Computed values

SG4 run on AlB2-type niobium diboride, (10-10) plane strained biaxially by +3.6% finished: atomic volume = 9.6 Å^3/atom
PBEsol run on orthorhombic CaIrPb2 intermetallic in #63, (001) plane strained biaxially by -2% finished: atomic volume = 23.5 Å^3/atom
PBEsol run on orthorhombic manganese iron nitride MnFe3N4 in #25 finished: atomic volume = 9.1 Å^3/atom
SevenNet-0 (machine-learned potential) run on tetragonal TiIr intermetallic in #123, +0.8% [110] uniaxial strain finished: atomic volume = 15.2 Å^3/atom [measured: unstrained TiIr (P4/mmm): volume 14.74 Å³/atom (diffraction)]
PET-MAD-S 1.6 (machine-learned potential) run on orthorhombic Zr2Ga3 intermetallic in #63 finished: atomic volume = 18.3 Å^3/atom [measured: Zr2Ga3 (Fdd2): volume 17.85 Å³/atom (diffraction)]
PBEsol run on monoclinic Rb2Si2Se5 in #15 finished: atomic volume = 32.3 Å^3/atom
SevenNet-l3i5 (machine-learned potential) run on tetragonal CaNi2Al intermetallic in #123 finished: atomic volume = 15.4 Å^3/atom
r²SCAN run on V3NiN in Pm-3m finished: atomic volume = 11.4 Å^3/atom
MS1 run on rock-salt plutonium bismuthide finished: atomic volume = 31.5 Å^3/atom
HSE06+D3 run on triclinic Sn2S3Se in #2 finished: atomic volume = 24.6 Å^3/atom
PET-OMAD-S (machine-learned potential) run on monoclinic magnesium aluminum gallium telluride Mg2Al3GaTe8 in #5 finished: atomic volume = 31.6 Å^3/atom
GFN1-xTB (tight binding) run on monoclinic Pb7SnSe4Te4 in #6, (010) plane strained biaxially by -0.8% finished: atomic volume = 27.1 Å^3/atom
r²SCAN run on trigonal Zn8S5Se2Te in #156 finished: atomic volume = 21.4 Å^3/atom
r2SCAN+D3(BJ)-ATM run on IrSnTe4 in P2/m finished: atomic volume = 27.3 Å^3/atom
r²SCAN run on monoclinic Sc3LaAs4Se4 in #6, (010) plane strained biaxially by +1.5% finished: atomic volume = 21.8 Å^3/atom
CHGNet 0.3.0 (machine-learned potential) run on hexagonal manganese germanide Mn2Ge in #194, (0001) plane strained biaxially by +2.25% finished: atomic volume = 13.4 Å^3/atom
PBEsol run on tetragonal V5Pd intermetallic in #123, (001) plane strained biaxially by +1.6% finished: atomic volume = 13.5 Å^3/atom
PBEsol run on orthorhombic NaHg intermetallic in #63, at a pressure of 4 GPa finished: atomic volume = 21.3 Å^3/atom [measured: NaHg (Cmcm) at ambient pressure: volume 25.26 Å³/atom (diffraction)]
PBEsol run on tetragonal barium cadmium oxide BaCdO2 in #129 finished: atomic volume = 17.5 Å^3/atom [measured: BaCdO2 (Pnma): volume 16.86 Å³/atom (diffraction)]
r²SCAN run on orthorhombic silver cadmium gallium sulfide AgCd2GaS4 in #31, (001) plane strained biaxially by -4.5% finished: atomic volume = 22.3 Å^3/atom [measured: unstrained AgCd2GaS4 (Pmn21): volume 23.30 Å³/atom (293 K, diffraction)]
MACE-MPA-0 (machine-learned potential) run on LiTiPtGa in F-43m finished: atomic volume = 14.5 Å^3/atom
EAM (force field) run on tetragonal Ag7Ni2 intermetallic in #139 finished: atomic volume = 16.0 Å^3/atom
r²SCAN run on ReO3-type tungstia finished: atomic volume = 13.8 Å^3/atom [measured: WO3 (P21/c): volume 13.24 Å³/atom (diffraction)]
mBEEF run on rhombohedral GeBi2Se2Te2 in #166 finished: atomic volume = 27.5 Å^3/atom
r²SCAN run on tetragonal Pd6NiBi intermetallic in #123, -1% [001] uniaxial strain (remark: doubtful) finished: atomic volume = 15.6 Å^3/atom
PBEsol run on HfTiPd6 in P4/mmm finished: atomic volume = 15.0 Å^3/atom
r2SCAN+D4 run on trigonal LuBaP2O8 in #164, (0001) plane strained biaxially by +1% finished: atomic volume = 15.7 Å^3/atom
r²SCAN run on In2Ga2Al2PN5 in C2 finished: atomic volume = 13.6 Å^3/atom
HSE06 run on tetragonal Y2CuZn4Ga3 intermetallic in #115 finished: atomic volume = 18.0 Å^3/atom
r²SCAN run on rhombohedral Pd2CuSn4 intermetallic in #166, (11-20) plane strained biaxially by +2% finished: atomic volume = 21.1 Å^3/atom
r2SCAN+D3(BJ) run on monoclinic niobium cadmium iodide NbCdI4 in #12 finished: atomic volume = 33.7 Å^3/atom
LDA run on CdI2-type hafnium(IV) telluride finished: atomic volume = 27.4 Å^3/atom